{"compound": "Y3In2GaN6", "space_group": "P4mm", "method": "PET-OMAD-S (machine-learned potential)", "V/N [Å³ per atom]": 13}
{"compound": "MgCuPCl", "space_group": "Pmm2", "method": "LDA", "V/N [Å³ per atom]": 21}
{"compound": "Si6CGe5", "space_group": "P3m1", "system": "(0001) in-plane biaxial strain of +0.8%", "method": "GFN1-xTB (tight binding)", "V/N [Å³ per atom]": 21}
{"compound": "CoPt", "space_group": "Pm-3m", "method": "r²SCAN", "V/N [Å³ per atom]": 14, "expt.": "CoPt (P4/mmm): volume = 13.34 Å³/atom (diffraction)"}
{"compound": "yttrium orthoaluminate", "space_group": "Imma", "system": "uniaxial [001] strain of +0.75%", "method": "GGA-PBE", "V/N [Å³ per atom]": 10, "expt.": "unstrained YAlO3 (P63/mmc): volume = 12.34 Å³/atom (diffraction)"}
{"compound": "silver indium telluride", "space_group": "P-4m2", "system": "external pressure of 0.5 GPa", "method": "GGA-PBE", "V/N [Å³ per atom]": 34, "expt.": "AgInTe2 (I-42d) at ambient pressure: volume = 33.02 Å³/atom (diffraction)"}
{"compound": "IrIn2", "space_group": "Fddd", "system": "(010) in-plane biaxial strain of +1.6%", "method": "GGA-PBE", "V/N [Å³ per atom]": 21}
{"compound": "Mo3Ni", "space_group": "Pm-3m", "method": "MACE-MPA-0 (machine-learned potential)", "V/N [Å³ per atom]": 14}